Computed values

r²SCAN gives the (001) surface of Pd4Cu3 (C2/m) a work function of 4.8 eV.
a thermal average over PBEsol's bands (fitted to HSE06's, with spin-orbit coupling) gives BaZnOTe (P6<sub>3</sub>mc) a m*<sub>cond</sub> (electrons, HSE06 bands) of 0.228 m0 and a hole conductivity effective mass (HSE06 bands) of 0.400 m0.
r²SCAN+rVV10 gives BaCaZr<sub>2</sub>O<sub>6</sub> (I4mm) a crystallographic density D<sub>x</sub> of 5.23 g/cc, a formation energy ΔE<sub>cp</sub> relative to the most competing phases of 84 meV atom⁻¹ and an atomisation energy per atom of 6.92 eV/atom.
r²SCAN+rVV10 gives AlAsO<sub>3</sub> (R-3) a modulus of rigidity (G) of 38 GPa and an elastic modulus of 92 GPa.
r²SCAN gives HgPd<sub>4</sub>Te<sub>3</sub> (Imm2) a modulus of rigidity (G) of 23 GPa and an elastic modulus of 65 GPa.
r²SCAN+rVV10 predicts that Ba2TeCl2 (P-3m1) has a largest eigenvalue of κ<sub>lat</sub> (r2SCAN, phonon BTE, T = 300 K) of 3.43 W/(m K).
Measurements on GdCuW2O8 (P-1) find a volume of 12.63 Å³/atom (diffraction). r²SCAN+U gives GdCuW<sub>2</sub>O<sub>8</sub> (P-1) an atomic volume of 13 Å3/atom.
Boltzmann equation in r²SCAN gives Al<sub>6</sub>Ge<sub>5</sub> (R-3c) a fractional contribution of intermode tunnelling to κ<sub>ph</sub> at T = 300 K from the phonon Boltzmann equation in r2SCAN of 4.26 %, a ratio of the largest to the smallest principal lattice thermal conductivity at 300 K calculated with r2SCAN of 1.13, a κ<sub>lat</sub> along the lowest-conductivity axis (T = 300 K, r²SCAN) of 6.21 W/(m K), a mode-averaged phonon linewidth normalized by frequency at 300 K with the r2SCAN meta-GGA of 1.9 % and an average κ<sub>L</sub> at 300 K (BTE, r2SCAN) of 6.48 W/(m K).
r²SCAN gives a (11-1) slab of H-LaBO<sub>3</sub> an ionisation energy of 6.1 eV.
HSE06+D3 predicts that Ag<sub>2</sub>GeTeS<sub>2</sub> (Cmc2<sub>1</sub>) has a theoretical smallest direct gap of 1.54 eV, a crystallographic density D<sub>x</sub> of 5.49 g/cc and a formation energy ΔE<sub>cp</sub> relative to the most competing phases of 68 meV atom⁻¹.
r²SCAN+rVV10 predicts that Mg<sub>2</sub>CdS<sub>3</sub> (Cmc2<sub>1</sub>) (temperature: 300) has a largest eigenvalue of κ<sub>lat</sub> (r2SCAN, phonon BTE, T = 300 K) of 9.39 W/(m K), a r2SCAN-BTE orientationally averaged lattice thermal conductivity at 300 K in the isotopically pure limit of 8.46 W/(m K), a four-phonon contribution to the total scattering rate of heat-carrying phonons at 300 K (BTE, r2SCAN) of 11.3 %, a mean free path above which phonons carry half of the heat at 300 K (Boltzmann transport, r²SCAN) of 199.8 nm, an a-axis lattice thermal conductivity at 300 K (r2SCAN, phonon BTE) of 7.55 W/(m K) and a lattice contribution to the thermal conductivity along b at 300 K (Boltzmann transport, r2SCAN meta-GGA) of 7.86 W/(m K).
r²SCAN+rVV10 predicts that MgCdZn<sub>2</sub>Te<sub>4</sub> (I-42m) has a bulk modulus B<sub>0</sub> of 46 GPa.
r²SCAN gives Y<sub>3</sub>Rh (Pnma) (no spin) a modulus of rigidity (G) of 13.2 GPa and an elastic modulus of 36.8 GPa.
HSE06+D3 predicts that Ba<sub>12</sub>Ga<sub>3</sub>O<sub>5</sub> (Ia-3d) has a net magnetization of 0.0 μB per atom.
r²SCAN predicts that Zn3BeS4 (I-42m) (remark: without LO-TO splitting) has a highest Γ-point phonon frequency of 512 cm-1.
HSE06 (with r²SCAN's spin-orbit coupling added) gives Tl<sub>2</sub>SnTeSe<sub>4</sub> (I4/mcm) (gap: HSE06, wavelength: 589, thickness: 500) a theoretical band gap in the presence of spin-orbit coupling of 0.63 eV and a theoretical offset of the smallest direct gap above the band gap in the presence of spin-orbit interaction of 0.00 eV.